C4H6HgN8S2 (space group P21/c) | r2SCAN+SOC | r2SCAN band gap with spin-orbit coupling 2.94 eV
Br₂FrK (space group R3̄m) | r2SCAN+SOC | r2SCAN band gap with spin-orbit coupling 4.44 eV
C₉H₉Cl₂N₃O₃S (space group P1̄) | r2SCAN+SOC | r2SCAN band gap with spin-orbit coupling 4.23 eV
ZrS2Br12 (space group R-3m) | r2SCAN+SOC | r2SCAN band gap with spin-orbit coupling 1.90 eV
C₅H₅NO₃SZn (space group P2₁/c) | r2SCAN+SOC | r2SCAN band gap with spin-orbit coupling 2.98 eV
HgNaPS₄ (space group I4̄) | r2SCAN+SOC | r2SCAN band gap with spin-orbit coupling 2.65 eV
AgCF₃O₃S (space group R3̄) | r2SCAN+SOC | r2SCAN band gap with spin-orbit coupling 3.34 eV
Cl₆MgNaY (space group P3̄1c) | r2SCAN+SOC | r2SCAN band gap with spin-orbit coupling 5.45 eV
C₇H₇BN₂O (space group P2₁/c) | r2SCAN+SOC | r2SCAN band gap with spin-orbit coupling 3.05 eV
C₈H₁₁N₅O₄ (space group P1̄) | r2SCAN+SOC | r2SCAN band gap with spin-orbit coupling 3.57 eV
3C-CSi (space group F4̄3m) | r2SCAN+SOC | r2SCAN band gap with spin-orbit coupling 1.71 eV [experimental value: band gap = 2.3 eV]
O₃Pb₂ (space group R3̄) | r2SCAN+SOC | r2SCAN band gap with spin-orbit coupling 1.98 eV